Calculated properties

Ga2PAs (space group Pm), -1.2% biaxial strain in the (010) plane by LDA → a-axis length 6.656 Å, cell length b 3.919 Å, lattice parameter c 9.416 Å, density 4.976 g/cm^3, mean nearest-neighbor separation 2.346 Å, shortest bond length from P to its first coordination sphere 2.319 Å
TiMoN2 (space group P-3m1) by r2SCAN → Fermi velocity averaged over the Fermi surface 3.896 10⁵ m/s
KCsO (space group F-43m), -0.8% biaxial strain in the (111) plane by PBE0 → computed smallest direct gap 4.518 eV
zinc-blende InP by LDA (remark: without LO-TO splitting) → ω_max(Γ) 308 cm⁻¹; vs experiment: highest zone-centre phonon 302 cm⁻¹ (zinc blende, confocal micro-Raman)